Calculated properties

| Formula | Space group | Case | Functional | Remark | Result | experiment |
|---|---|---|---|---|---|---|
| NbMo3O8 (niobium molybdenum oxide) | - | sheet | optB88-vdW | doubtful: the cell and its end members may not have kept one structure | alloy formation energy referenced to the corresponding MoO2 and NbO2 sheets -13.24 meV atom⁻¹ | - |
| monoclinic ordered Zr0.5Ti0.5O2(001) surface | P2/c | 5.2-Å-thick slab | rigid-ion Morse (force field) | doubtful | surface energy per unit area 1.4 J/m^2 | - |
| orthorhombic LaTaO4 (lanthanum tantalum oxide) | Cmc21 | - | DFT (LDA) | - | lattice parameter a 3.925 Å; cell length b 14.49 Å; unit cell dimension c 5.561 Å | a = 3.946, b = 14.706, c = 5.664 Å (diffraction, on the paper's own axes) |
| trigonal ordered GaAs0.5Sb0.5(11-20) surface | P3m1 | 6.3-Å-thick slab | DFT-PBE | - | valence band maximum below the vacuum level 5.0 eV | - |
| rhombohedral Cs2O (cesium oxide) | R-3m | (11-20) face, 4.3-Å-thick slab | DFT-HSE06 | - | valence band maximum below the vacuum level 2.7 eV | - |
| triclinic Hf2ZrSi3N8 | P1 | - | DFT-PBEsol | - | formation enthalpy -1.3 eV atom⁻¹ | - |
| CuYOS | R3m | (11-20) surface, 9.5 Å film | DFT-PBEsol | - | surface energy per unit area 1.0 J/m^2 | - |
| orthorhombic ordered In0.6Al0.4As | Imm2 | - | PET-OMAD-S+D3(BJ) (machine-learned potential) | - | formation enthalpy -0.2 eV atom⁻¹ | - |
| rhombohedral CdZnSeTe(11-20) surface | R3m | 6.5-Å-thick slab | PET-OMAD-S (machine-learned potential) | - | surface energy per unit area 0.3 J/m^2 | - |
| monoclinic GeSiN2O | Cm | - | HSE06@PBE | - | computed widest band gap in the vicinity of the Fermi level 4.924 eV; computed electronic gap between occupied and empty levels 4.924 eV | - |
| TiCrSi2 | Imm2 | (100) surface, 4.4 Å film | MACE-MPA-0 (machine-learned potential) | - | surface energy per unit area 1.9 J/m^2 | - |
| WMo7N8 | Cm | neutral O interstitial, 32-atom cell | DFT-r2SCAN | - | near-Fermi-level density of states (DOS, window half-width ≈ 0.4 eV) 0.287 states/eV per atom | - |
| Hf3Zr4C2N5 | I4mm | - | DFT-PBEsol | - | near-Fermi-level density of states (DOS, window half-width ≈ 0.4 eV) 0.264 states/eV per atom | - |
| trigonal InGaSSe | P3m1 | Sb-for-S substitution (Sb_S) (next to 3 Ga), x_Sb = 12.5% | PBE+D3(BJ) | - | lattice parameter a 3.857 Å; unit cell dimension c 16.05 Å; mean dopant-site bond length (CN = 3) 2.605 Å; ΔV_atom/V_atom 2.366 % | - |
| SiSSe | P3m1 | sheet, 2 layers | r2SCAN+rVV10 | - | hole effective mass (harmonic mean over directions) 0.401 m0 | - |
| orthorhombic Mg2SnO4 (magnesium tin oxide) | Pbam | (010) face, 4.9-Å-thick slab | PBE0@PBE | - | valence band maximum below the vacuum level 8.0 eV | - |
| Y2Si3N4O3 | P-421m | (100) surface, 11.5 Å film | WC | - | CBM depth below vacuum 2.9 eV | - |
| monoclinic Be2Si2As3P | Pm | Sb-for-Si substitution (Sb_Si) (next to 2 As and 2 P), 1 of 8 replaced | DFT-PBEsol | - | lattice parameter a 6.446 Å; cell length b 3.766 Å; unit cell dimension c 6.503 Å; mean dopant-site bond length (CN = 4) 2.625 Å; ΔV_atom/V_atom 2.371 % | - |
| triclinic Zn6Ga2AlBN8 | P1 | - | SCAN | doubtful: it includes the strain energy of another functional's geometry | energy relative to the composition-weighted average of Zn3GaAlN4 and Zn3GaBN4 in their Cc forms 0.032 meV atom⁻¹ | - |
| ScGaO3 | Pnma | (001) surface, 7.5 Å film | DFT-PBEsol | - | surface energy per unit area 1.5 J/m^2 | - |
| wurtzite CdTe | P63mc | - | DFT-PBE | doubtful: it includes the strain energy of another functional's geometry | formation enthalpy -0.4 eV atom⁻¹ | CdTe (zincblende, F-43m): formation enthalpy -22.1 kcal/mol, or -0.479 eV/atom |
| orthorhombic HfZrTi2O8 (hafnium zirconium titanium oxide) | Cmm2 | N-for-O substitution (N_O) (site 2 of 4), 1 of 16 replaced | DFT (LDA) | - | net magnetic moment of the simulation cell (spin only) 1 Bohr magnetons; highest spin moment of any atom 0.382 Bohr magnetons | - |
| Ga3Al2P4As | Imm2 | (100) surface, 7.9 Å film | DFT-PBE | - | surface energy per unit area 0.8 J/m^2 | - |
| Ni2Ga3 | P-3m1 | (0001) surface, 14.8 Å film | DFT-PBEsol | doubtful: it includes the strain energy of another functional's geometry | surface energy per unit area 1.6 J/m^2 | - |